Calculations on TiRh5 (space group Cmmm, No. 65) (uniaxial strain ε = +2% along [001]) with HISS yield a volume of 13.7 A^3/atom.
Calculations on Mn3Ru (space group Pm-3m, No. 221) with PBEsol (remark: doubtful) yield an electronic DOS in a window of about ±0.2 eV centered on the Fermi energy of 1.536 states/eV per atom, an average electron speed at the Fermi level of 3.410 10⁵ m/s, a polycrystalline shear modulus in the Voigt-Reuss-Hill approximation of 162.2 GPa, a VRH Young's modulus of 415.0 GPa, an elastic stiffness c11 of 464.5 GPa and an elastic stiffness c12 of 238.5 GPa.
With PBEsol, we obtain for VRh3 (space group Pm-3m) (-2.4% uniaxial strain along [001]) a softest optical mode frequency at q = 0 (negative if unstable) of 132.4 1/cm.
Calculations on RbKAuAs (space group P21/m) with BEEF-vdW yield a ΔE_f of -0.52 eV per atom.
Calculations on Ga8NP7 (space group P-4m2, No. 115) with optB88-vdW yield a calculated direct gap E_g,dir of 0.657 eV.
With PBEsol+DMFT, we obtain for CrNiSe2 (space group P-31m, No. 162) (remark: not the ground state) a maximum long-time d-shell magnetic moment in the paramagnetic phase of 3.352 μ_B and a maximum instantaneous local moment of a d shell of 3.583 μ_B.
Calculations on SnGe2 (space group P-3m1, No. 164) ((0001) in-plane biaxial strain of +0.5%) with r²SCAN+SOC yield an electronic DOS in a window of about ±0.2 eV centered on the Fermi energy of 0.033 states/eV per atom, a strain energy of 0.562 meV atom⁻¹ and an average in-plane normal stress (+ tensile, − compressive) of 0.671 GPa.
With LDA, we obtain for Pd9Cd2In (space group P-3m1, No. 164) an electronic DOS in a window of about ±0.4 eV centered on the Fermi energy of 0.874 states/eV per atom.
Calculations on RbZnP (space group P63/mmc, No. 194) with PBEsol yield a calculated direct gap E_g,dir of 0.736 eV.
With PBEsol, we obtain for mercury(II) telluride (space group F-43m, No. 216) an isotropic average of the lattice thermal conductivity tensor at 300 K of 2.266 W m⁻¹ K⁻¹ and a Tr(κ_L)/3 at 300 K with zero isotopic mass variance of 2.277 W m⁻¹ K⁻¹. In the lab, it shows a thermal conductivity of 2.14 W/(m K) (300 K, less the electrons' part, lattice conductivity quoted from Whitsett and Nelson).
With WC, we obtain for BaPdInGa (space group R3m, No. 160) (remark: without LO-TO splitting) a highest-frequency Γ mode without LO–TO splitting of 179 1/cm.
Calculations on Pt2CuLi (space group Fm-3m, No. 225) with r²SCAN+D3(BJ)-ATM yield an electronic DOS in a window of about ±0.2 eV centered on the Fermi energy of 0.646 states/eV per atom and an average electron speed at the Fermi level of 4.179 10⁵ m/s.
With PBEsol, we obtain for Cd4S2SeTe (space group P-4m2) (remark: without LO-TO splitting) a highest-frequency Γ mode without LO–TO splitting of 266 1/cm.
Calculations on ScTaIr2 (space group Pm, No. 6) with HSE06 yield a volume of 16.4 A^3/atom.
Calculations on MgScGaS4 (space group Imma, No. 74) with PET-OMAD-S (machine-learned potential) yield a polycrystalline shear modulus in the Voigt-Reuss-Hill approximation of 38.85 GPa, a VRH Young's modulus of 100.3 GPa, a Poisson's ratio ν_H in the Hill approximation of 0.290, an aggregate compressional wave velocity V_P of 6.408 km s⁻¹, a speed of sound (shear waves, polycrystal) of 3.483 km s⁻¹ and a Debye temperature (elastic) of 427.7 K.
With PET-MAD-S 1.6 (machine-learned potential), we obtain for RbKGaF5 (space group Pmmm) (remark: without LO-TO splitting) a highest-frequency Γ mode without LO–TO splitting of 524 1/cm.